Calculated properties

formula, symmetry, system, theory, remark, electron affinity (EA) [eV], observed
Ti2SnN3Br, P4/mmm, "(110) surface, 4.3 Å film", GGA-PBE, -, 4.57, -
wurtzite BeO, "P6₃mc, hexagonal", "(10-10) face, 7.0 Å thick film", GGA-PBEsol, -, 1.42, BeO (P63mc): electron affinity = 1.5 eV
alpha-GeTe, R3m, "(11-20) surface, 4.2 Å film", GGA-PBE, -, 4.07, "GeTe (R3m): electron affinity = 4.2 eV (2e+20 carriers per cm³, from Al-Al2O3-GeTe junction, tunnelling)"
β-Ga2O3, C2/m, "(100) surface, 12.1 Å film", PBE0@PBE, -, 4.38, "electron affinity = 4 eV (single crystal, (100) face, photoemission spectroscopy)"
InGaPAs, "P3m1, trigonal", "(11-20) face, 8.1 Å thick film", HSE06+D3(BJ), -, 3.48, -
CdI2-type HfSe₂, -, "atomically thin sheet, 1 monolayer", r2SCAN+rVV10, -, 4.94, -
ordered Ge₀.₇₅Sn₀.₂₅, "R3m, rhombohedral", "(11-20) face, d_slab = 8.5 Å, hydrogen termination", GGA-PBE, -, 3.86, -
ordered Hf₀.₇₅Zr₀.₂₅Se₂, -, atomically thin sheet, GGA-PBE, -, 5.02, -
ordered Cd₀.₅Zn₀.₅Te, "R3m, rhombohedral", "(11-20) face, 4.5 Å thick film", GGA-PBE, -, 3.32, -
NiP₂O₆, "P-31m, trigonal", "(11-20) face, 6.7 Å thick film", GGA-PBEsol, not the ground state, 6.05, -
beryllium tin arsenide BeSnAs₂, "R3m, rhombohedral", "(11-20) face, 3.9 Å thick film", DFT-LDA, -, 4.63, -
chalcopyrite CuGaSe₂, -, "(1 1 0) face, 7.9 Å thick film", WC, -, 3.95, CuGaSe2 (I-42d): electron affinity = 4 eV
ordered AlP₀.₅Sb₀.₅, "R3m, rhombohedral", "(11-20) face, 4.1 Å thick film", PBE0@PBE, -, 3.08, -
ordered Sc₀.₅In₀.₅N, "P4/mmm, tetragonal", "(1 1 0) face, 11.4 Å thick film", SCAN, -, 3.54, -
gallium aluminum nitride Ga₂AlN₃, "P3m1, trigonal", "(11-20) face, 4.8 Å thick film", r2SCAN+rVV10, -, 4.09, -
magnesium oxide MgO, -, "(1 1 0) face, 14.9 Å thick film", GGA-PBE, -, 2.13, MgO (Fm-3m): electron affinity = 1.2 eV
potassium gold sulfide KAuS, "Cmcm, orthorhombic", "(1 0 0) face, 6.3 Å thick film", r2SCAN meta-GGA, -, 2.23, -
Ga2AlAsSb2, Imm2, "(010) surface, 4.3 Å film", PBE+D3(BJ), -, 3.85, -
InI, -, "(001) film, about 12 Å thick, with Tl for the outermost In", r2SCAN meta-GGA, -, 3.28, -
rutile SnO2, P42/mnm, "(110) surface, 10.2 Å film", PBE+D3(BJ), -, 6.50, SnO2 (P42/mnm): electron affinity = 4.8 eV
MoSTe, "P-3m1, trigonal", "atomically thin sheet, number of layers: 3", optB88-vdW, doubtful, 3.66, -
Zr₂S₂TeSe, -, atomically thin sheet, revTPSS, -, 5.31, -
WTiO4, Imm2, "(100) surface, 8.0 Å film", r2SCAN meta-GGA, -, 3.21, -
beta-GaAlO₃, -, "(1 0 0) face, 17.5 Å thick film", GGA-PBE, -, 3.65, -